First-principles data

At the HSE06 hybrid DFT level, Sn2GePb5 in Pm (+4.5% biaxial strain in the (001) plane) shows a calculated energy band gap of 0.0 eV.

At the DFT-LDA level, Ba₄BiAs₃O₁₀ in No. 1 (remark: doubtful: it includes the strain energy of another functional's geometry) shows a ΔH_f of -2.3 eV atom⁻¹.

According to HSE06 hybrid DFT, TaMoIr2 in I-4m2 has a lowest q = 0 optical phonon frequency ν_opt (minus sign if imaginary) of 107.1 1/cm.

At the DFT-LDA level, Ta₂Ru₃VN₆ in No. 187 (fixed Ta₂Nb₃VN₆ cell) shows a density of electronic states g(E) within roughly 0.4 eV on either side of the Fermi level of 0.815 states/eV per atom.

According to PET-MAD-S 1.6 (machine-learned potential), TiMoRuPt in No. 47 has a cell volume per atom of 15 Å^3/atom.

According to DFT (PBEsol), HgSn₂ZnTe₄ in No. 12 (remark: without LO-TO splitting) has an ω_max(Γ) of 134 1/cm.

According to DFT (PBEsol), half-Heusler LuPdBi in F-43m has a lowest q = 0 optical phonon frequency ν_opt (minus sign if imaginary) of 117.2 1/cm.

According to HSE03, MgRh5 in P-62m has a calculated energy band gap of 0.0 eV.

At the HSE06 hybrid DFT level, V₄Ni in No. 12 ((001) plane strained biaxially by -1.5%) shows a density of electronic states g(E) within roughly 0.2 eV on either side of the Fermi level of 0.665 states/eV per atom, an E(ε) − E(0) of 5.676 meV per atom and a mean in-plane stress σ_∥ (positive = tensile) of -5.171 GPa.

At the DFT (PBEsol) level, Sr₄ZnAu in No. 123 shows a cell volume per atom of 37 Å^3/atom.

According to MACE-MPA-0 (machine-learned potential), BaAl₂Se₄ in No. 40 has a cell volume per atom of 31 Å^3/atom.

According to optPBE-vdW, 3R-LaCuO₂ (remark: without LO-TO splitting) has an ω_max(Γ) of 617 1/cm. As measured, it has a highest zone-centre phonon of 652 cm⁻¹ (3-layer polytype, powder, Raman).

At the PET-OMAD-S (machine-learned potential) level, Ca₂AgSi in No. 225 shows a bulk modulus B_0 of 47 GPa.

At the TASK level, B2 RuAl in Pm-3m (-3.6% uniaxial strain along [001]) shows a density of electronic states g(E) within roughly 0.2 eV on either side of the Fermi level of 0.681 states/eV per atom, an average Fermi velocity of 6.390 10⁵ m/s, an intraband plasma frequency ω_p (isotropic average) of 8.418 eV, a ħω_p,ab of 8.336 eV, a bare c-axis plasma frequency ω_p,c of 8.580 eV and a direction-averaged ρλ of 5.558 10⁻¹⁶ Ω m².

At the PBEsol+DMFT level, TiPtSi in No. 186 shows a maximum long-time d-shell magnetic moment in the paramagnetic phase of 0.106 μB, a largest instantaneous d-shell magnetic moment of 1.605 μB and a quasiparticle mass enhancement of 1.178.

At the BEEF-vdW level, Sc₂CuAl₃ in No. 166 shows a cell volume per atom of 17 Å^3/atom.

At the r²SCAN+D3(BJ) level, K₄SeSO₆ in No. 156 (-3% biaxial strain parallel to (0001), zero out-of-plane strain) shows an E(ε) − E(0) of 9.854 meV per atom and a mean in-plane stress σ_∥ (positive = tensile) of -3.162 GPa.

At the HSE06 hybrid DFT level, TlScF6 in R-3 (at 15 GPa) shows a calculated E_g (direct) of 6.450 eV.

At the HISS level, V3IrGeSi3 in R3 shows a cell volume per atom of 13 Å^3/atom.

According to DFT (PBEsol), Hf2PbC in P63/mmc (-0.75% biaxial strain in the (0001) plane) (remark: without LO-TO splitting) has an ω_max(Γ) of 609 1/cm.

At the r2SCAN meta-GGA level, Ca₆ZrSe₈ in No. 225 ((111) plane strained biaxially by -2.4%) (remark: without LO-TO splitting) shows an ω_max(Γ) of 272 1/cm.

At the DFT (PBEsol) level, K2ScSbTe3S in Pm shows a lowest q = 0 optical phonon frequency ν_opt (minus sign if imaginary) of 45.56 1/cm, a mean electronic dielectric constant ε_∞ of 9.701 and a direction-averaged n(0) of 3.115.

According to mBEEF, KCuF₂ in No. 166 has a ΔH_f of -2.1 eV atom⁻¹.

According to DFT (PBEsol), PtAg₃ in No. 123 has an intrinsic resistivity at 300 K of 3 μΩ·cm.

According to r²SCANh, germanium(II) oxide in No. 31 has a calculated E_g (direct) of 2.862 eV.

At the DFT-LDA level, PbAg₂Se₂ in No. 164 shows a ΔH_f of -0.2 eV atom⁻¹.

According to DFT (PBEsol), Nb₆As₅P in No. 189 has a density of electronic states g(E) within roughly 0.4 eV on either side of the Fermi level of 0.313 states/eV per atom.

At the r2SCAN meta-GGA level, RaAlInTe₄ in No. 23 (+2.4% strain along [100], no Poisson relaxation) shows a calculated E_g (direct) of 1.794 eV.

According to SevenNet-l3i5 (machine-learned potential), In7N2P5 in R3m (remark: without LO-TO splitting) has an ω_max(Γ) of 490 1/cm.

At the LAK level, CaSnSeTe in No. 25 (remark: doubtful: it includes the strain energy of another functional's geometry) shows a ΔH_f of -1.1 eV atom⁻¹.

According to DFT (PBEsol), indium(III) arsenide in No. 136 has a bulk modulus B_0 of 51 GPa. When InAs (zincblende, F-43m) is measured, the bulk modulus is 60 GPa.

According to r²SCAN+D3(BJ), 2H-SnS2 in P-3m1 (+1.6% uniaxial strain along [11-20]) has a cell volume per atom of 23 Å^3/atom.